Computed values

compound  space group  case  method  remark  result  expt.
Ca<sub>2</sub>PI  R-3m  -  PBE0@PBE  -  calculated energy band gap 3.23 eV  -
HfWN<sub>2</sub>  P-6m2  -  PET-MAD-S 1.6 (machine-learned potential)  -  formation energy per atom -1.00 eV/atom  -
NbW<sub>4</sub>  I4/mmm  V<sub>W</sub><sup>×</sup> (next to 4 Nb and 4 W), 25-atom cell, Nb-rich  DFT (r2SCAN)  -  formation energy E<sub>f</sub> 3.65 eV  -
zinc-blende ZnS  F-43m  (110) surface, 9.5 Å film  DFT (r2SCAN)  -  surface energy σ 0.55 J m-2  -
TiGeSi  Fdd2  Zn substituting for Si, 1 in 12  DFT (r2SCAN)  -  mean density of states in a window of roughly ±0.4 eV centred on E<sub>F</sub> 0.376 states/eV per atom  -
zinc tungsten oxide (ZnWO<sub>4</sub>)  P2/c  -  DFT (PBE)  -  mean atomic volume 11.4 Å3/atom  volume 11.07 Å³/atom (293 K, diffraction)
MoReSe<sub>4</sub>  Cm  two-dimensional crystal, 3 layers  DFT (r2SCAN)  -  mean density of states in a window of roughly ±0.2 eV centred on E<sub>F</sub> 0.397 states/eV per atom  -
InAlN2  P3m1  (11-20) surface, 5.0 Å film  HSE06@PBE  -  ionisation energy 5.97 eV  -
wurtzite CdTe  P63mc  Mn substituting for Cd, under +1.6% of biaxial strain in the (0001) plane, 5.56% Mn  DFT (PBEsol)  -  net μ<sub>spin</sub> per cell 5.002 μ_B; highest spin moment of any atom 4.176 μ_B  -
ZnInAlS4  R3m  (11-20) surface, 4.0 Å film  DFT (PBE)  -  conduction band minimum below the vacuum level 4.23 eV  -
GaAlO<sub>3</sub>  -  Hg<sub>Ga</sub> in a sheet, 1 in 7  hybrid DFT (HSE06)  doubtful  ionisation energy 9.12 eV  -
diantimony tritelluride (Sb<sub>2</sub>Te<sub>3</sub>)  Pnma  two-dimensional crystal, 3 layers  r2SCAN+rVV10  -  ionisation energy 4.58 eV  -
tricopper phosphide (Cu<sub>3</sub>P)  P-3c1  Cu<sub>P</sub><sup>×</sup>, 24-atom cell  DFT (PBE)  -  mean density of states in a window of roughly ±0.4 eV centred on E<sub>F</sub> 0.253 states/eV per atom  -
Y<sub>2</sub>HfGeO<sub>7</sub> (010) surface  Cm  13.9 Å film  TPSS  -  ionisation energy 5.64 eV  -
Chevrel-phase lanthanum molybdenum sulfide  -  La<sub>Mo</sub><sup>×</sup>, 30-atom cell  vdW-DF-C09  -  mean density of states in a window of roughly ±0.4 eV centred on E<sub>F</sub> 0.254 states/eV per atom  -
InAuSb<sub>2</sub> (11-20) surface  P3m1  8.6 Å film  DFT (PBEsol)  doubtful  mean density of states in a window of roughly ±0.2 eV centred on E<sub>F</sub> 0.104 states/eV per atom  -
ordered K<sub>0.5</sub>Na<sub>0.5</sub>I  R-3m  K<sub>Na</sub><sup>×</sup>, 28-atom cell, from the pure elements  SevenNet-l3i5+D3(BJ) (machine-learned potential)  -  formation energy E<sub>f</sub> -0.40 eV  -
BaCd<sub>2</sub>CTe  P3m1  Sb<sub>Te</sub>, 1 in 6  PBE+D3  doubtful: it includes the strain energy of another functional's geometry  substitution energy 1.18 eV  -
LiZrNbCu (010) surface  Pmm2  10.9 Å film  DFT-LDA  doubtful: it includes the strain energy of another functional's geometry  surface energy σ 1.70 J m-2  -
CsZnBr<sub>3</sub>  P6<sub>3</sub>/mmc  -  DFT (PBE)  doubtful  hole eff. mass (directional harmonic avg.) 1.706 m0  -
1T-titanium(IV) selenide  P-3m1  As<sub>Se</sub>, 25% As  PBE+D3(BJ)  -  mean density of states in a window of roughly ±0.4 eV centred on E<sub>F</sub> 0.413 states/eV per atom  -
MoReS4  Pmma  -  optB88-vdW  -  mean atomic volume 18.2 Å3/atom  -
ScGa<sub>2</sub>AlO<sub>6</sub>  R3  -  SevenNet-0+D3(BJ) (machine-learned potential)  -  K<sub>0</sub> 202 GPa  -
CsBSe<sub>3</sub>  P2<sub>1</sub>/c  -  DFT (PBEsol)  -  formation energy per atom -0.58 eV/atom  -
ScAl<sub>4</sub>GaN<sub>6</sub>  Cm  -  DFT (r2SCAN)  doubtful: it includes the strain energy of another functional's geometry  formation energy per atom -1.33 eV/atom  -
ordered Ga<sub>0.875</sub>Al<sub>0.125</sub>As  Pm  As<sub>Ga</sub><sup>×</sup> (site 5 of 5), 32-atom cell, from the pure elements  DFT (PBEsol)  -  formation energy E<sub>f</sub> 1.94 eV  -
RbLi4La  P6/mmm  -  PET-OMat-S (machine-learned potential)  -  mean atomic volume 35.9 Å3/atom  -
Hf<sub>4</sub>Al<sub>2</sub>CN  P-3m1  V<sub>N</sub><sup>×</sup>, 32-atom cell  DFT (PBE)  -  average outward displacement of the defect's nearest neighbors 0.042 Å; maximum host-atom displacement 0.046 Å  -
ordered Cs<sub>2.5</sub>K<sub>0.5</sub>TeH  I4/mmm  -  DFT (PBEsol)  -  mean atomic volume 37.2 Å3/atom  -
Ta<sub>2</sub>VC<sub>3</sub> (10-10) surface  P-3m1  10.8 Å film  MACE-MPA-0 (machine-learned potential)  -  surface energy σ 2.69 J m-2  -
ordered Pb<sub>2</sub>Hf<sub>0.5</sub>Zr<sub>0.5</sub>SnO<sub>6</sub>  Amm2  -  DFT (PBE)  -  mean atomic volume 14.6 Å3/atom  -
Be<sub>12</sub>Ti  C2/m  -  DFT (PBEsol)  -  mean density of states in a window of roughly ±0.4 eV centred on E<sub>F</sub> 0.214 states/eV per atom  -